compound, space group, theory, volume [Å³/atom], measured
As3Sn4, "R-3m, No. 166", DFT-PBEsol, 24.6, volume 24.76 Å³/atom (diffraction)